Cl₉CsMn₄ (space group I4₁/a) by HSE06 => calculated band gap 5.3 eV
IrPTe (space group Pca21) by HSE06 => calculated band gap 1.4 eV
BeTe₄Zn₃ (space group P-43m) by HSE06 => calculated band gap 2.8 eV
BiCd₂F₈Na (space group I4/mmm) by r2SCAN => calculated band gap 4.6 eV
AcCs₂I₆Na (space group Fm-3m) by HSE06 => calculated band gap 4.7 eV
Pr3Si2O7Cl3 (space group P21) by HSE06 (remark: 4f levels left out) => calculated band gap 6.3 eV
LaMg₁₁Pt (space group C2/m) by r2SCAN => calculated band gap 0.0 eV
Br₂ClMgNa (space group Cmcm) by HSE06 => calculated band gap 5.1 eV
NiPd2 (space group C2/m) by HSE06 => calculated band gap 0.0 eV
BaSn₂SrZn₂ (space group P-3m1) by HSE06 => calculated band gap 0.0 eV
Au₂Ca₈Zn (space group Cm) by r2SCAN => calculated band gap 0.0 eV
Au₂NiO₄Pd (space group C2/m) by HSE06 => calculated band gap 0.4 eV
Ca(HSeO₃)₂·H₂O (space group P-1) by r2SCAN => calculated band gap 4.8 eV
GaInO₅Zn₂ (space group Cm) by HSE06 => calculated band gap 2.4 eV [experiment: GaInO5Zn2 (P63/mmc): band gap = 3.23 eV (powder, optical gap)]
Bi2TeSCl2 (space group P3m1) by HSE06 => calculated band gap 1.6 eV
CaO₆S₂ (space group R3) by HSE06 => calculated band gap 7.2 eV